First-principles data

1. monoclinic GaAlInBP<sub>4</sub> in Pm, monoclinic: GFN1-xTB (tight binding) average volume per atom 20.3 A^3/atom
2. hcp Ag in P6<sub>3</sub>/mmc, hexagonal: mBEEF average volume per atom 17.5 A^3/atom [measured: volume 17.81 Å³/atom (diffraction)]
3. orthorhombic SrMgLa<sub>2</sub> in Pmm2, orthorhombic: r2SCAN+SOC average volume per atom 37.1 A^3/atom
4. monoclinic Mg<sub>3</sub>Te<sub>2</sub>S in Cc, monoclinic, at 1.5 GPa: vdW-DF-cx average volume per atom 29.2 A^3/atom
5. rhombohedral YAl<sub>2</sub>Ga<sub>2</sub>N<sub>5</sub> in R3m, rhombohedral: GGA-PBEsol average volume per atom 12.2 A^3/atom
6. YScPt in P4/nmm: rMS-RPBEl average volume per atom 23.5 A^3/atom
7. monoclinic SnPt<sub>2</sub>S<sub>2</sub>Te<sub>3</sub>Se in Cm, monoclinic: rVV10 average volume per atom 25.0 A^3/atom
8. orthorhombic SrMg<sub>4</sub>InPd<sub>2</sub> in Immm, orthorhombic: r²SCAN average volume per atom 22.9 A^3/atom
9. monoclinic Cd<sub>4</sub>SSe<sub>2</sub>Te in P2/m, monoclinic: PET-MAD-S 1.6 (machine-learned potential) average volume per atom 23.6 A^3/atom
10. orthorhombic WRu<sub>2</sub>Ir in Cmcm, orthorhombic: GGA-PBEsol average volume per atom 14.0 A^3/atom
11. BaSnN2 in P4/nmm: GGA-PBEsol average volume per atom 17.6 A^3/atom
12. trigonal CsZnSbCl<sub>6</sub> in P312, trigonal: GGA-PBEsol average volume per atom 32.7 A^3/atom
13. IrAgK$_2$Cl$_6$ in P$\bar{3}$m1: HSE average volume per atom 29.0 A^3/atom
14. monoclinic YNbO<sub>4</sub> in P2/c, monoclinic, +1.2% uniaxial strain along [100]: r²SCAN average volume per atom 12.3 A^3/atom [measured: unstrained YNbO4 (C2/c): volume 12.36 Å³/atom (diffraction)]
15. NaInGa2S4 in I4/m: HISS average volume per atom 23.6 A^3/atom
16. 4H-SiC in P63mc, +3% biaxial strain in the (10-10) plane: OFR2 average volume per atom 11.0 A^3/atom [measured: unstrained SiC (27-layer polytype, R3m): volume 10.34 Å³/atom (diffraction)]
17. Sn3Ge3S2Se2Te2 in Cm: GGA-PBEsol average volume per atom 25.0 A^3/atom
18. monoclinic TiTaNb<sub>2</sub>W<sub>4</sub> in C2/m, monoclinic: r2SCAN+SOC average volume per atom 16.6 A^3/atom
19. trigonal Cd<sub>2</sub>HgZn<sub>3</sub>S<sub>6</sub> in P3m1, trigonal: MACE-MPA-0+D3(BJ) (machine-learned potential) average volume per atom 22.4 A^3/atom
20. orthorhombic Mg<sub>3</sub>Hf<sub>3</sub>Cu<sub>3</sub>Zn<sub>2</sub>In in Imm2, orthorhombic: HSE average volume per atom 17.4 A^3/atom
21. trigonal ZrTi<sub>2</sub>Se<sub>6</sub> in P-3m1, trigonal, -3.6% uniaxial strain along [1-100]: r2SCAN+D3(BJ) average volume per atom 22.6 A^3/atom
22. cubic Cs<sub>2</sub>LiTlCl<sub>6</sub> in Fm-3m, cubic: GGA-PBEsol average volume per atom 27.4 A^3/atom
23. monoclinic AlIn<sub>2</sub>Se<sub>2</sub>P<sub>2</sub> in C2/m, monoclinic: HSE average volume per atom 22.2 A^3/atom
24. tetragonal TiTaCoAl<sub>5</sub> in P4/mmm, tetragonal: AM05 (remark: not the ground state) average volume per atom 15.1 A^3/atom
25. tetragonal K<sub>2</sub>SeCl<sub>4</sub> in I4/mmm, tetragonal: WC average volume per atom 29.3 A^3/atom
26. cubic Sr<sub>3</sub>GeO<sub>5</sub> in P-43m, cubic: BLYP average volume per atom 17.5 A^3/atom
27. Ta2FeCoCu4 in Cmmm: GGA-PBEsol average volume per atom 12.4 A^3/atom
28. tetragonal CdTaN<sub>2</sub> in I4<sub>1</sub>/amd, tetragonal: PET-MAD-S 1.6 (machine-learned potential) average volume per atom 11.8 A^3/atom
29. tetragonal HfCu<sub>4</sub>Al<sub>3</sub> in P4/mmm, tetragonal: GGA-PBEsol average volume per atom 13.8 A^3/atom
30. monoclinic Nb<sub>2</sub>Co<sub>2</sub>NiAl in P2/m, monoclinic: SevenNet-l3i5 (machine-learned potential) average volume per atom 13.4 A^3/atom
31. cubic Sc<sub>6</sub>TaSbO<sub>2</sub> in Fm-3m, cubic: r²SCAN average volume per atom 17.4 A^3/atom
32. YAgSSe in P21: rMS-RPBEl average volume per atom 23.6 A^3/atom